DFT results

Sc2Mo3GaSi3 (space group P-1) by PBEsol, at 300 K with vibrations -> mean atomic volume at T = 300 K from the PBEsol functional with lattice vibrations 15.67 Å³/atom
HoZn (space group Pm-3m) by PBEsol, at 300 K with vibrations -> mean atomic volume at T = 300 K from the PBEsol functional with lattice vibrations 21.45 Å³/atom; vs measured: volume 22.33 Å³/atom (diffraction)
thorium orthosilicate (space group I4_1/amd) by PBEsol, at 300 K with vibrations -> mean atomic volume at T = 300 K from the PBEsol functional with lattice vibrations 13.42 Å³/atom; vs measured: volume 13.45 Å³/atom (diffraction)
C14 Laves phase Na2Ba (space group P6_3/mmc) by PBEsol, at 300 K with vibrations -> mean atomic volume at T = 300 K from the PBEsol functional with lattice vibrations 45.31 Å³/atom; vs measured: volume 47.33 Å³/atom (diffraction)
D022 titanium trialuminide by PBEsol, at 300 K with vibrations -> mean atomic volume at T = 300 K from the PBEsol functional with lattice vibrations 15.76 Å³/atom
Ta2AuBe2 (space group P4/mbm) by PBEsol, at 300 K with vibrations -> mean atomic volume at T = 300 K from the PBEsol functional with lattice vibrations 13.48 Å³/atom
LuMn2B6 (space group Immm) by PBEsol, at 300 K with vibrations -> mean atomic volume at T = 300 K from the PBEsol functional with lattice vibrations 8.69 Å³/atom
NiHg3In (space group R-3m) by PBEsol, at 300 K with vibrations -> mean atomic volume at T = 300 K from the PBEsol functional with lattice vibrations 22.02 Å³/atom
Gd3B2N3 (space group Cmmm) by PBEsol, at 300 K with vibrations -> mean atomic volume at T = 300 K from the PBEsol functional with lattice vibrations 12.80 Å³/atom
hexagonal zirconium monoxide by PBEsol, at 300 K with vibrations -> mean atomic volume at T = 300 K from the PBEsol functional with lattice vibrations 12.70 Å³/atom; vs measured: ZrO (Fm-3m): volume 12.33 Å³/atom (diffraction)
YRuSi3 (space group I4mm) by PBEsol, at 300 K with vibrations -> mean atomic volume at T = 300 K from the PBEsol functional with lattice vibrations 16.85 Å³/atom
NaBa2BiO (space group P4/mmm) by PBEsol, at 300 K with vibrations -> mean atomic volume at T = 300 K from the PBEsol functional with lattice vibrations 28.94 Å³/atom
skutterudite BaRu4Sb12 by PBEsol, at 300 K with vibrations -> mean atomic volume at T = 300 K from the PBEsol functional with lattice vibrations 23.89 Å³/atom
Na3TbCd2Pb2 (space group Fmm2) by PBEsol, at 300 K with vibrations -> mean atomic volume at T = 300 K from the PBEsol functional with lattice vibrations 26.07 Å³/atom
W2Mo (space group P-3m1) by PBEsol, at 300 K with vibrations -> mean atomic volume at T = 300 K from the PBEsol functional with lattice vibrations 15.64 Å³/atom
Ho2CBi (space group P6_3/mmc) by PBEsol, at 300 K with vibrations -> mean atomic volume at T = 300 K from the PBEsol functional with lattice vibrations 21.87 Å³/atom